{"formula": "KAlSe2", "sg": "No. 5", "xc": "DSH", "computed E_gap [eV]": 4.95}
{"formula": "InGa3S2Te4", "sg": "No. 1", "xc": "HSE06 hybrid DFT", "computed E_gap [eV]": 2.25}
{"formula": "Mg2ZrO4", "sg": "Imma", "xc": "HLE16", "computed E_gap [eV]": 3.99}
{"formula": "CrB-type YGe", "case": "(001) plane strained biaxially by +1.6%", "measured": "unstrained YGe (Cmcm): band gap = 0 eV (metallic, no gap)", "xc": "WC", "computed E_gap [eV]": 0.00}
{"formula": "Cd4Zn2S3Se3", "sg": "No. 156", "xc": "HSE06 hybrid DFT", "computed E_gap [eV]": 1.72}
{"formula": "B2 NiMn", "sg": "No. 221", "case": "uniaxial [111] strain of +1.5%", "measured": "unstrained NiMn (L1_0, P4/mmm): band gap = 0 eV (a metal, no gap)", "xc": "HISS", "computed E_gap [eV]": 0.00}
{"formula": "alpha-ThSi2-type LaGe2", "case": "uniaxial [001] strain of +1%", "measured": "unstrained LaGe2 (ThSi2 type (tI12), I41/amd): band gap = 0 eV (a metal, no gap)", "xc": "r2SCAN meta-GGA", "computed E_gap [eV]": 0.00}
{"formula": "Ba2LaNbO6", "sg": "No. 12", "case": "uniaxial ε_[010] = +2%, ε⊥ = 0", "xc": "mTASK", "computed E_gap [eV]": 4.37}
{"formula": "LaBiAl2O6", "sg": "No. 44", "case": "uniaxial [100] strain of +3%", "xc": "TASK", "computed E_gap [eV]": 4.83}
{"formula": "Zn5CdO6", "sg": "R32", "xc": "GW (G0W0@PBEsol)", "computed E_gap [eV]": 1.87}
{"formula": "LiBeP", "sg": "No. 216", "xc": "GW (G0W0@HSE06)", "computed E_gap [eV]": 2.18}
{"formula": "Zn4InGaO7", "sg": "P63/mmc", "case": "+2.4% biaxial strain in the (0001) plane", "measured": "Zn4InGaO7 (amorphous): optical gap = 2.85 eV (298 K, nominal target composition, film Zn content differs, Tauc plot)", "xc": "HSE06 hybrid DFT", "computed E_gap [eV]": 2.72}
{"formula": "BaPb2N2", "sg": "P-3m1", "xc": "BEEF-vdW", "computed E_gap [eV]": 0.24}
{"formula": "BaPtBiO6", "sg": "P312", "case": "-0.5% uniaxial strain along [11-20]", "xc": "HSE06 hybrid DFT", "remark": "doubtful: the cell isn't fully relaxed", "computed E_gap [eV]": 0.00}
{"formula": "Ca2CO4", "sg": "No. 62", "case": "same cell size and shape as Ca2SiO4", "xc": "HSE06 hybrid DFT", "computed E_gap [eV]": 4.93}
{"formula": "BaAsH", "sg": "No. 11", "xc": "QSGW", "computed E_gap [eV]": 1.77}
{"formula": "Ag4Pt2GaSi", "sg": "No. 187", "xc": "HISS", "computed E_gap [eV]": 0.00}
{"formula": "FrCsPb2F6", "sg": "No. 225", "xc": "PBEsol+SOC", "computed E_gap [eV]": 1.75}
{"formula": "LuBrI2", "sg": "No. 11", "xc": "LDA (VWN)", "computed E_gap [eV]": 2.34}
{"formula": "MgCdSSe", "sg": "No. 156", "xc": "M06-SX", "computed E_gap [eV]": 2.33}
{"formula": "Si5C", "sg": "No. 119", "case": "under 10 GPa pressure", "xc": "DFT (PBEsol)", "computed E_gap [eV]": 0.00}
{"formula": "CaCuIn2", "sg": "Cmcm", "case": "at 2 GPa", "xc": "HISS", "computed E_gap [eV]": 0.00}
{"formula": "TeP2O6F2", "sg": "No. 147", "xc": "HSE06+D3", "computed E_gap [eV]": 5.14}
{"formula": "Mg4Mn4Sn2SiGe", "sg": "No. 44", "xc": "DFT (PBEsol)", "computed E_gap [eV]": 0.00}
{"formula": "CsMg2Zn2As3", "sg": "No. 47", "xc": "HSE06 hybrid DFT", "computed E_gap [eV]": 1.49}
{"formula": "Zn2Cd4Te5Se", "sg": "No. 8", "xc": "HSE06 hybrid DFT", "computed E_gap [eV]": 1.54}
{"formula": "Ga4Al3PAs6", "sg": "R3m", "xc": "r2SCAN meta-GGA", "computed E_gap [eV]": 1.40}
{"formula": "LuNi4Au", "sg": "No. 216", "case": "same cell size and shape as HfNi4Au", "xc": "DFT-LDA", "computed E_gap [eV]": 0.00}
{"formula": "Ta2Se", "sg": "P4/nmm", "case": "-2.4% uniaxial strain along [110], other dimensions held", "measured": "unstrained Ta2Se (P4/nmm): band gap = 0 eV (a metal, no gap)", "xc": "DFT-LDA", "computed E_gap [eV]": 0.00}
{"formula": "monoclinic Bi2O3", "measured": "band gap = 2.8 eV (α, monoclinic)", "xc": "HSEsol", "computed E_gap [eV]": 3.13}
{"formula": "BaSr2CaS4", "sg": "No. 65", "xc": "HSE06 hybrid DFT", "computed E_gap [eV]": 3.24}
{"formula": "ZrSn2Se4Te2", "sg": "No. 156", "xc": "DFT-LDA", "computed E_gap [eV]": 0.00}